Computed values

Crystal	Space group	System	measured	Functional	Remark	Result
Ce2BiO2	I4/mmm, no. 139	(100) plane strained biaxially by -3%	unstrained Ce2BiO2 (I4/mmm): volume 22.35 Å³/atom (diffraction)	PET-OMat-S (machine-learned potential)	-	cell volume per atom 20.4 A^3/atom
ordered Cd0.5Hg0.5Se0.25Te0.75	Cm, no. 8	-	-	DFT-HSE06	-	computed electronic band gap 0.25 eV
FeP	Pnma	on the lattice of FeAs	-	rSCAN	-	net magnetic moment μ 0.00 Bohr magnetons per atom
CuAu-I ordered In0.5Ga0.5As	-	-	-	DFT-PBE	-	cell volume per atom 26.6 A^3/atom
AlB3N4	Imm2	-	-	GFN1-xTB (tight binding)	doubtful: it relaxed to a cell whose proportions differ from the given one's by over 8%	cell volume per atom 11.5 A^3/atom
Y6InAlN8	P-42m	-	-	DFT-PBEsol	-	cell volume per atom 16.5 A^3/atom
Pt	Fm-3m, no. 225	-	volume 15.09 Å³/atom (diffraction)	GFN1-xTB (tight binding)	-	cell volume per atom 17.3 A^3/atom
epsilon-HfH2	-	-	volume 8.79 Å³/atom (diffraction)	DFT-PBE	-	cell volume per atom 8.7 A^3/atom
c-BN	-	[111] axis strained uniaxially by -3%	unstrained BN (F-43m): volume 5.91 Å³/atom (diffraction)	DFT (LDA)	-	cell volume per atom 5.6 A^3/atom
RhAl3	Pm-3m, no. 221	-	-	DFT-PBE	-	cell volume per atom 14.5 A^3/atom
Cd3SSeTe	Imm2, no. 44	-	-	DFT-PBE	-	cell volume per atom 30.6 A^3/atom
antifluorite Mg2Sn	Fm-3m	-	band gap 0.33 eV (C1)	SCAN	-	computed electronic band gap 0.00 eV
ZrGeSi2O8	Imm2	-	-	MS2	-	hole effective mass (harmonic mean over directions) 1.635 m_0
Pr3InN	Pm-3m, no. 221	-	-	RPBE	-	net magnetic moment μ 1.47 Bohr magnetons per atom
MnFeSeTe	Pmm2	-	-	DFT (LDA)	-	density of states N(E) averaged over approximately EF ± 0.2 eV 0.692 states/eV per atom; average band velocity magnitude at EF 2.969 10⁵ m/s; spin polarization P close to the Fermi level 7.49 %; highest spin magnetic moment among all atomic sites 1.924 Bohr magnetons
Mo2S3Se	P-3m1	P-3m1 order with 5% unlike pairs	-	GFN1-xTB (tight binding)	doubtful: it relaxed to a cell whose proportions differ from the given one's by over 8%	cell volume per atom 18.5 A^3/atom
HfGeSi2O8	Pmmm, no. 47	[100] axis strained uniaxially by +1.2%	-	PET-OMAD-S (machine-learned potential)	-	cell volume per atom 9.5 A^3/atom
LuSH	P4/nmm, no. 129	-	-	DFT-PBE	-	density 7.960 g cm⁻³; avg. NN distance rNN 2.437 Å; a 3.647 Å; c-axis lattice parameter 6.524 Å; mean distance between the lutetium site and the 4 closest atoms 2.294 Å
Hg2GeSe4	Aem2, no. 39	-	Hg2GeSe4 (low-temperature tetragonal, I-4): density 7.241 g/cm³ (150 K, calculated from lattice parameters, X-ray)	DFT (LDA)	-	density 7.424 g cm⁻³; avg. NN distance rNN 2.472 Å; a 7.933 Å; b 7.883 Å; c-axis lattice parameter 11.30 Å
D019 Fe3Sn	P6_3/mmc, no. 194	ferromagnetic (0001) planes stacked antiferromagnetically	Fe3Sn (P63/mmc): ordered moment 2.2 μB (for Fe, saturation magnetisation)	revPBE	-	density of states N(E) averaged over approximately EF ± 0.2 eV 0.904 states/eV per atom; highest spin magnetic moment among all atomic sites 2.200 Bohr magnetons
GeSi5	Cm	-	-	DFT-r2SCAN	-	a 10.79 Å; b 3.855 Å; c-axis lattice parameter 12.72 Å; density 2.677 g cm⁻³; avg. NN distance rNN 2.352 Å; interaxial angle β in the conventional cell 90.62 °
PdNi2	P-3m1, no. 164	-	-	PET-OMat-S (machine-learned potential)	-	lowest ω_opt(Γ) (< 0 if imaginary) 96.17 cm-1
KCuVN2	P-4m2, no. 115	[110] axis strained uniaxially by -1%	-	DFT-PBEsol	-	cell volume per atom 14.9 A^3/atom
Mg4CaO5	Immm	-	-	DFT-PBE	-	average electron effective mass 0.36 m_0